Calculated properties

1. 2H-moly disulfide (P63/mmc, #194), at a (0001) biaxial strain of +0.75%: HSE06 hybrid DFT calculated widest DOS gap near the Fermi level E_F 1.276 eV, calculated energy separation between the highest filled and lowest empty states 1.276 eV
2. lead(II) oxalate (PbC2O4) (P-1, #2): rev-vdW-DF2 calculated widest DOS gap near the Fermi level E_F 2.687 eV, calculated energy separation between the highest filled and lowest empty states 2.687 eV
3. Ga2S2Te (I41md): DFT (PBEsol) calculated widest DOS gap near the Fermi level E_F 1.979 eV, calculated energy separation between the highest filled and lowest empty states 1.979 eV
4. trimagnesium diphosphide (Mg3P2) (Ia-3, #206), Ge_P center (site 1 of 2), sublattice concentration 1/16: DFT-LDA calculated widest DOS gap near the Fermi level E_F 0.941 eV, calculated energy separation between the highest filled and lowest empty states 0.000 eV [measured: undoped Mg3P2 (Ia-3): band gap = 1.6 eV (approximate value)]
5. MgZn2S3 (P3m1, #156), As_S center (site 5 of 6), sublattice concentration 1/24: DFT (PBEsol) (remark: doubtful: the moment doesn't fit the electron count, so bands are partly filled on this k-mesh) calculated widest DOS gap near the Fermi level E_F 1.319 eV, calculated energy separation between the highest filled and lowest empty states 0.000 eV
6. 15R-zinc monosulfide (R3m, #160): GLLB-SC calculated widest DOS gap near the Fermi level E_F 3.793 eV, calculated energy separation between the highest filled and lowest empty states 3.793 eV [measured: ZnS (sphalerite, F-43m): band gap = 3.6 eV]
7. ordered Ge0.75Si0.25 (P63mc, #186): TASK calculated widest DOS gap near the Fermi level E_F 0.930 eV, calculated energy separation between the highest filled and lowest empty states 0.930 eV
8. ordered Ge0.5Si0.5O2 (C2221, #20), Al_Ge center, sublattice concentration 1/4: DFT (PBEsol) calculated widest DOS gap near the Fermi level E_F 4.315 eV, calculated energy separation between the highest filled and lowest empty states 0.047 eV
9. CuPt-ordered GaP0.5As0.5, neutral As_P center, cell size N_atoms = 28: DFT (PBE) calculated widest DOS gap near the Fermi level E_F 1.080 eV, calculated energy separation between the highest filled and lowest empty states 1.080 eV [measured: undoped GaP0.5As0.5 (alloy, F-43m): band gap = 2.05 eV]
10. molybdenum sulfoselenide (MoSeS) (P-3m1, #164), Sb_Se center (site 1 of 2), with 8.33% antimony: r2SCAN meta-GGA (remark: doubtful: the moment doesn't fit the electron count, so bands are partly filled on this k-mesh) calculated widest DOS gap near the Fermi level E_F 0.413 eV, calculated energy separation between the highest filled and lowest empty states 0.000 eV [measured: MoSeS (P3m1): band gap = 1.96 eV (film, 1 layer, 13 K, scanning tunnelling spectroscopy)]
11. Y3TaO7 (Cmcm, #63): HSE06@PBE calculated widest DOS gap near the Fermi level E_F 5.419 eV, calculated energy separation between the highest filled and lowest empty states 5.419 eV
12. trinickel tellurate (Ni3TeO6) (R3, #146): r2SCAN meta-GGA (remark: not the ground state) calculated widest DOS gap near the Fermi level E_F 0.949 eV, calculated energy separation between the highest filled and lowest empty states 0.949 eV [measured: band gap = 2.6 eV (single crystal, optical transmittance)]
13. K2CdSe2O6 (R-3m, #166): DFT (PBEsol) calculated widest DOS gap near the Fermi level E_F 3.849 eV, calculated energy separation between the highest filled and lowest empty states 3.849 eV [measured: band gap = 4.77 eV (powder, UV-vis diffuse reflectance)]
14. GaAlO3 (R32, #155), neutral V_Ga center, cell size N_atoms = 40: r2SCAN meta-GGA calculated widest DOS gap near the Fermi level E_F 4.010 eV, calculated energy separation between the highest filled and lowest empty states 0.331 eV [measured: GaAlO3 (alloy, R-3c): band gap = 6.45 eV (film, XPS energy-loss onset)]
15. ordered LiTa0.5Nb0.5O3 (R3, #146), Hf_Ta center, sublattice concentration 1/4: DFT (PBEsol) calculated widest DOS gap near the Fermi level E_F 3.379 eV, calculated energy separation between the highest filled and lowest empty states 0.000 eV
16. willemite-II trisilicon tetranitride: DFT (PBEsol) calculated widest DOS gap near the Fermi level E_F 3.937 eV, calculated energy separation between the highest filled and lowest empty states 3.937 eV [measured: Si3N4 (amorphous): band gap = 5.0 eV (approximate value)]